Simulation summary

r2SCAN predicts that MgPd₈Sn₂ (space group No. 71) has a volume per atom of 16 A^3/atom.
r2SCAN predicts that UAu₂Sn (space group No. 139) has a volume per atom of 22 A^3/atom. As measured, UAu2Sn (Fm-3m) has a volume of 21.10 Å³/atom (diffraction).
r2SCAN gives HfZr₃Bi₂ (space group No. 65) a volume per atom of 23 A^3/atom.
r2SCAN+rVV10 predicts that K2ZrBr2Cl4 (space group C2/m) has a volume per atom of 29 A^3/atom.
r2SCAN gives Sc₃Rh₂Ge₃ (space group No. 63) a volume per atom of 18 A^3/atom.
r2SCAN predicts that RbCoNbS₃ (space group No. 11) has a volume per atom of 22 A^3/atom.
r2SCAN predicts that Co2PtSi2 (space group P4/mbm) has a volume per atom of 12 A^3/atom.
r2SCAN predicts that Y₂NiP₂ (space group No. 194) has a volume per atom of 19 A^3/atom.
r2SCAN+rVV10 predicts that C18H24CuN6O10 (space group P-1) has a volume per atom of 8 A^3/atom.
r2SCAN+rVV10 gives GeCl2·2H2O (space group P21/c) a volume per atom of 14 A^3/atom.
r2SCAN predicts that HfAsH (space group P-6m2) has a volume per atom of 13 A^3/atom.
r2SCAN gives Y₂Hf₂Sn₂N (space group No. 139) a volume per atom of 22 A^3/atom.
r2SCAN+rVV10 predicts that CsSrDyBr₆ (space group No. 163) has a volume per atom of 41 A^3/atom.
r2SCAN+rVV10 predicts that Cs₃Tl₃PbCl₈ (space group No. 166) has a volume per atom of 38 A^3/atom.
r2SCAN gives La₂Co₂Ga₂N (space group No. 12) a volume per atom of 19 A^3/atom.
r2SCAN predicts that LaAg₂F₈ (space group No. 97) has a volume per atom of 16 A^3/atom.